Compound	Symmetry	System	Functional	Remark	Result	expt.
BiSbSeTe2	R3m, No. 160	two-dimensional structure, N = 2 layers	r2SCAN+D3(BJ)	-	cleavage energy 0.32 J/m2	-
V2WMoS8	Pmm2, No. 25	-	PBE+D3(BJ)	-	lattice constant a 3.146 Å; lattice constant b 11.79 Å; lattice constant c 5.461 Å	-
ZnP2	-	thin (001)-oriented layer, t ≈ 14 Å, outermost P atoms replaced with Sb	PBE0@PBE	-	calculated band gap 2.62 eV	-
In	-	thin (111)-oriented layer, t ≈ 8 Å, outermost In atoms replaced with Ti	r²SCAN	-	work function 3.72 eV	-
Hf4Zr4SiCN6	P2/m, No. 10	-	GGA-PBE	-	mean distance from C to its 6 nearest neighbours 2.368 Å; mean distance from Si to its 6 nearest neighbours 2.530 Å	-
jadeite (NaAlSi2O6)	C2/c, No. 15	-	GGA-PBE	-	volume 10.5 Å³/atom	volume 10.03 Å³/atom (106 K, diffraction)
IrNiSi2	Pmn21, No. 31	point defect Pt_{Ni}, x_Pt = 12.5%	GGA-PBE	-	density of states within about 0.4 eV of the Fermi level 0.209 states/eV per atom	-
ordered Zr0.5Ti0.5S2	P-3m1, No. 164	neutral point defect V_{S} (next to 3 Zr), supercell size: 24 atoms, reference: pure elements	PET-OMat-S (machine-learned potential)	doubtful: it includes the strain energy of another functional's geometry	defect formation energy 2.85 eV	-
WMoSe2Te2	P3m1, No. 156	neutral point defect Se_{Mo}, supercell size: 24 atoms, reference: pure elements	rev-vdW-DF2	-	defect formation energy 3.88 eV	-
Al3V3N8	P-6, No. 174	neutral point defect Al_{V}, cell size N_atoms = 28	GGA-PBEsol	doubtful: a reported test of magnetic order or of stability may not show what is said of it	density of states within about 0.4 eV of the Fermi level 0.017 states/eV per atom	-
TaV2	I41/amd, No. 141	point defect Hf_{V}, 25% Hf-doped, under -1.5% (001) epitaxial strain	LDA	doubtful: the average over energy may be far from the value at the Fermi level itself, and can even change the other way	density of states within about 0.4 eV of the Fermi level 1.124 states/eV per atom	-
ThCr2Si2-type LaNi2As2(101) surface	-	3.8 Å slab	r²SCAN	-	density of states within about 0.2 eV of the Fermi level 0.676 states/eV per atom	-
Mg4S2SeTe	Cmmm, No. 65	neutral point defect V_{Se}, cell size N_atoms = 32	GGA-PBEsol	-	mean outward shift of the defect site's first shell of neighbours -0.128 Å; largest shift of a host atom 0.141 Å	-
Li4Mg3Cd	R-3m	In substituting for Mg (8-fold site), 1 in 12	r²SCAN	-	lattice constant a 4.743 Å; lattice constant c 23.24 Å; mean distance from the doped site to its 8 nearest neighbours 2.884 Å; change in volume per atom -1.128 %	-
W2Mo5(001) surface	C2/m, No. 12	5.2 Å slab	MACE-MPA-0 (machine-learned potential)	-	surface energy 3.32 J/m2	-
NaAgO	I4/mmm, No. 139	neutral point defect Li_{i}, cell size N_atoms = 36	GGA-PBEsol	-	largest shift of a host atom 3.109 Å	-